1. Ge2P2S6 in P2_1/c, monoclinic: r²SCAN+D4 theoretical energy gap 2.31 eV
2. BaSnS2 in P2_1/c, monoclinic: r2SCAN theoretical energy gap 2.00 eV [experimental value: band gap = 2.4 eV (monoclinic)]
3. Sr2GaSbO6 in I4/m, tetragonal: DD-r²SCANH with spin-orbit coupling theoretical energy gap 4.45 eV [experimental value: band gap = 3.52 eV (powder, 295 K, diffuse reflectance)]
4. Cd2OF2 in Cc, monoclinic: HSE06 theoretical energy gap 2.62 eV
5. SrHg2Sn2 in I4/mmm, tetragonal: PBEsol theoretical energy gap 0.00 eV
6. CsNi2As2 in I4/mmm: r²SCAN+rVV10 theoretical energy gap 0.00 eV
7. Al2Se3 in Cc: DD-RSH-CAM with spin-orbit coupling theoretical energy gap 3.48 eV [experimental value: band gap = 3.1 eV]
8. Sr2SnS4 in Ama2, orthorhombic: G0W0 with spin-orbit coupling theoretical energy gap 4.17 eV
9. YRhSn2 in Cmcm, orthorhombic: r2SCAN theoretical energy gap 0.00 eV
10. BaPdH3 in Cmcm, orthorhombic: r2SCAN theoretical energy gap 0.00 eV
11. Sc2NCl2 in R-3m, rhombohedral: r²SCAN+rVV10 theoretical energy gap 0.00 eV
12. NiMn2F6 in R3, rhombohedral: PBE+U theoretical energy gap 3.96 eV